Computed values

At the r2SCAN+D4 level, the AuAlS$_2$(110) surface in No. 13 (film thickness 12.6 Å) shows a calculated lowest direct band-gap energy E$_{dir}$ of 1.477 eV.
At the HSE06 level, the CsZnAs(010) surface in No. 12 (film thickness 4.2 Å) shows a calculated lowest direct band-gap energy E$_{dir}$ of 0.846 eV.
At the HSE06 level, the Ga$_5$As$_4$Sb(100) surface in No. 82 (film thickness 13.6 Å) shows a calculated lowest direct band-gap energy E$_{dir}$ of 1.604 eV.
According to HISS, the scheelite-type LuVO$_4$(101) surface (film thickness 13.5 Å) has a calculated lowest direct band-gap energy E$_{dir}$ of 5.270 eV. When bulk LuVO4 (I41/amd) is measured, the band gap is 3.87 eV (luminescence excitation spectra).